Compound & Space group & Method & Remark & Result & experiment \\
\hline
surface of H$_3$CO–Si–Si(CH$_2$)–CH$_3$ dimers at a strain of +1% & - & PBE & - & strain and steric energy penalty 1.46 eV per dimer; ionisation potential 3.59 eV & - \\
GdNiAl$_4$Ge$_2$ & R-3m & r²SCAN & the magnetic order is undecided & maximum local moment m$_{max}$ 7.05 μ_B; spontaneous magnetization 0.00 T; absolute value of the spin polarization at E$_F$ 0.0 %; magnetic energy difference ΔE = E$_{other}$ − E$_{FM}$ (lowest-energy other order) -2 meV per magnetic atom & saturation moment per atom 0.8375 μB (single crystal, in a saturating field, 1.8 K, magnetisation at 7 T) \\
Cd3Zn3(BO3)4 & R3 & r²SCAN & - & net spin moment 0.0 μB per atom & - \\
zinc-doped GaSb containing 30 mol% GaAs, with a dopant concentration of 10^19.35 cm⁻³, after growth in 10^−1 bar of hydrogen at 500 °C and anion share 0.6 followed by annealing at 400 °C & - & VASP (PBEsol) & - & log10 of the hole concentration in cm⁻³ 19.35; acceptor level E$_A$ 0.0137 eV; solid solubility as log10(atoms/cm³) 20.57; supersaturation in energy terms -0.540 eV & - \\
TlZnGaS$_4$ & I-4 & r2SCAN+rVV10 & - & mass per unit volume 4.96 g/cm^3; energy relative to competing phases 75 meV/atom; crystal binding energy relative to isolated atoms 3.41 eV/atom & - \\
CsSbF$_6$ & R-3 & r²SCAN & - & enthalpy of formation -2.8 eV/atom & - \\
H–Si(NH)–Si–CH3 dimers at +0.5% strain & - & PBE & - & strain and steric energy penalty 1.24 eV per dimer; ionisation potential 3.96 eV & - \\
Na$_3$B$_7$O$_{12}$ & I-43d & r²SCAN & - & enthalpy of formation -2.5 eV/atom & - \\